Simulation summary

Within DFT-LDA, Si1 Ti1 Zn2 (P4/mmm, #123) (under biaxial strain of +2% in the (001) plane) is found to have an average volume per atom of 13.7 Å³/atom.
Within DFT (PBEsol), Ba3Si5 (P-62m) is found to have an average volume per atom of 27.4 Å³/atom.
Br2 Cl4 Cs2 Si1 (I4/mmm, #139) was studied in HSE06 hybrid DFT, where its average volume per atom equals 33.2 Å³/atom.
N3 Ta1 Zr2 (Immm, #71) was studied in MACE-MPA-0 (machine-learned potential), where its average volume per atom equals 11.7 Å³/atom.
Within HSE06 hybrid DFT, Cs1 In1 Se2 (C2/c, #15) (remark: doubtful: it relaxed to a cell whose proportions differ from the given one's by over 8%) is found to have an average volume per atom of 40.1 Å³/atom.
Cu2 La1 Mg1 (Fm-3m, #225) (under biaxial strain of +3.6% in the (111) plane) was studied in r²SCAN-L, where its average volume per atom equals 21.1 Å³/atom.
Within DFT-LDA, BeZnTe2 (R3m) is found to have an average volume per atom of 24.1 Å³/atom.
Mg1 O5 Zr2 (Cmcm, #63) was studied in rigid-ion Morse (force field), where its average volume per atom equals 13.8 Å³/atom.
C1 Pd1 Sc3 (I4/mcm, #140) was studied in DFT (PBEsol), where its average volume per atom equals 17.1 Å³/atom.
Within rVV10, CuSnS3 (R-3) is found to have an average volume per atom of 21.7 Å³/atom.
Within PET-MAD-S 1.6 (machine-learned potential), Mg4 Se1 Te3 (Pm-3m, #221) is found to have an average volume per atom of 25.0 Å³/atom.
Al2 Ca1 O8 Si2 (P-3, #147) was studied in DFT (PBEsol), where its average volume per atom equals 12.8 Å³/atom. Experimentally, Al2 Ca1 O8 Si2 (P-1) has a volume of 12.87 Å³/atom (diffraction).
Within DFT (PBEsol), Al1 In4 N5 (Imm2, #44) (uniaxial [010] strain of +2.4%) is found to have an average volume per atom of 14.5 Å³/atom.
Within r2SCAN meta-GGA, CrRh (Pmma) (at 6 GPa) is found to have an average volume per atom of 12.3 Å³/atom.
O4 Si1 Sr2 (Fddd, #70) was studied in r²SCAN+D3(BJ)-ATM, where its average volume per atom equals 15.0 Å³/atom.
Hf1 Sb4 Sc2 Ti4 Zr1 (Amm2, #38) was studied in HSE06 hybrid DFT, where its average volume per atom equals 20.4 Å³/atom.
Cu2ZrP2 (P-3m1) was studied in DFT (PBEsol), where its average volume per atom equals 15.0 Å³/atom.
Pb1 Sn5 Te6 (C2/m, #12) was studied in DFT-LDA, where its average volume per atom equals 30.8 Å³/atom.
S1 Sb1 Zr2 (R3m, #160) was studied in optB86b-vdW, where its average volume per atom equals 20.7 Å³/atom.
Cu2InAlSeS3 (P1) was studied in HSE06 hybrid DFT, where its average volume per atom equals 20.9 Å³/atom.
Within PET-OMAD-S (machine-learned potential), C1 Ti1 W1 (P31m, #157) is found to have an average volume per atom of 12.4 Å³/atom.
Within DFT-LDA, Ir3 Ru1 (Pm-3m, #221) is found to have an average volume per atom of 13.8 Å³/atom.
Cd4 Se2 Sn1 Te3 (R3m, #160) was studied in PET-OMAD-S (machine-learned potential), where its average volume per atom equals 25.7 Å³/atom.
Ag5Sn (R32) was studied in HSE03, where its average volume per atom equals 18.7 Å³/atom.